According to DFT (PBE), a NaLiSiH₆(110) slab (F-43m) (10.0-Å-thick slab) has a CBM depth below vacuum of 3.00 eV.

According to DFT (PBEsol), a CsLuS₂(11-20) slab (R-3m) (4.0-Å-thick slab) has a CBM depth below vacuum of 1.89 eV.

According to revPBE+D3(BJ), a sheet of BiSbBr₆ (C2) (number of layers: 2) has a CBM depth below vacuum of 4.08 eV.

According to hybrid DFT (HSE06), a sheet of WSSe (remark: doubtful) has a CBM depth below vacuum of 3.29 eV.

At the DFT (PBEsol) level, the (010) surface of Cd5HgSe3Te3 (Cm) (6.7 Å film) shows a CBM depth below vacuum of 4.09 eV.

At the r²SCAN+D3(BJ) level, an In₂AlP₂As(11-20) slab (P3m1) (8.3-Å-thick slab) shows a CBM depth below vacuum of 3.87 eV.

According to DFT (PBE), a (10-10) film of ZnO (roughly 11 angstroms thick) has a CBM depth below vacuum of 4.90 eV.

According to DFT-LDA, a sheet of Ga₂TeSe (P3m1) (number of layers: 3) (remark: doubtful) has a CBM depth below vacuum of 4.24 eV.

At the r²SCAN+rVV10 level, a sheet of 3R-MoS₂ (number of layers: 4) (remark: doubtful) shows a CBM depth below vacuum of 4.53 eV. When MoS2 (P63/mmc) is measured, the electron affinity is 4 eV.

According to DFT-LDA, a sheet of orthorhombic GeS (Pnma) (4 layers) has a CBM depth below vacuum of 3.82 eV. Experiment gives GeS (Pnma) an electron affinity of 4.11 eV (photoemission ionisation energy minus band gap).

At the PBEsol+D3 level, a LaAsTe(010) slab (Pnma) (8.3-Å-thick slab) shows a CBM depth below vacuum of 3.39 eV.

At the DFT (PBEsol) level, an InGaPSb(11-20) slab (R3m) (8.5-Å-thick slab) shows a CBM depth below vacuum of 3.96 eV.

At the DFT (PBE) level, a Cd₂AsCl(11-20) slab (P3m1) (8.9-Å-thick slab) shows a CBM depth below vacuum of 4.41 eV.

According to DFT (PBE), a (0001) film of SiO₂ (roughly 7 angstroms thick) has a CBM depth below vacuum of 4.89 eV.

At the hybrid DFT (HSE06) level, the (10-10) surface of 2H-SiC (P63mc) (16.0 Å film, hydrogen-capped) shows a CBM depth below vacuum of 2.07 eV.

At the DFT (PBE) level, the (010) surface of Ge2STe (Cm) (6.1 Å film) shows a CBM depth below vacuum of 4.21 eV.

At the DFT (PBEsol) level, a Zn₂GeO₄(110) slab (I-42d) (5.0-Å-thick slab) shows a CBM depth below vacuum of 5.45 eV.

At the HSE06@PBE level, the (11-20) surface of CdMgTe2 (P3m1) (9.1 Å film) shows a CBM depth below vacuum of 3.27 eV.

According to PW91, a CdHgZnSe₃(11-20) slab (P3m1) (10.5-Å-thick slab) has a CBM depth below vacuum of 4.53 eV.

At the hybrid DFT (HSE06) level, a (110) film of GaP (roughly 8 angstroms thick) shows a CBM depth below vacuum of 3.92 eV.

At the RPBE level, a ZnP₂O₆(001) slab (C2/c) (9.5-Å-thick slab) shows a CBM depth below vacuum of 4.43 eV.

According to RPBE, a neutral Sn vacancy (next to 4 S and 2 Se) in a sheet of SnSSe (27-atom cell) (remark: doubtful) has a CBM depth below vacuum of 4.79 eV.

According to DFT (PBE), a sheet of WMoS₄ (Pmmn) (1-layer slab) has a CBM depth below vacuum of 3.98 eV.

At the DFT-LDA level, a CdHgZnTe₃(010) slab (Imm2) (4.5-Å-thick slab) shows a CBM depth below vacuum of 3.64 eV.

According to WC, a B4 MgS(10-10) slab (3.5-Å-thick slab) has a CBM depth below vacuum of 2.60 eV.

According to DFT (PBE), a sheet of Mo2SeS3 (Cm) (2 layers) (remark: doubtful) has a CBM depth below vacuum of 4.17 eV.

At the PBE+D3(BJ) level, a sheet of 3R-WS2 (R3m) (5 layers) (remark: doubtful) shows a CBM depth below vacuum of 3.91 eV.

According to DFT (PBEsol), a sheet of MoSSe (P-3m1) (number of layers: 5) (remark: doubtful) has a CBM depth below vacuum of 3.93 eV.

At the BLYP level, a Sc₂GaN₃(001) slab (I4/mmm) (6.6-Å-thick slab) shows a CBM depth below vacuum of 2.14 eV.

At the vdW-DF-cx level, a sheet of BiBr₃ (P-31m) (number of layers: 2) shows a CBM depth below vacuum of 4.38 eV.

According to HSE06@PBE, a scheelite-type PbWO₄(001) slab (5.8-Å-thick slab) (remark: doubtful: the step to a band edge, which was taken from another method's bands, may not hold here) has a CBM depth below vacuum of 2.81 eV.

At the HSE03 level, an AlBiO₃(11-20) slab (R-3) (10.1-Å-thick slab) shows a CBM depth below vacuum of 3.01 eV.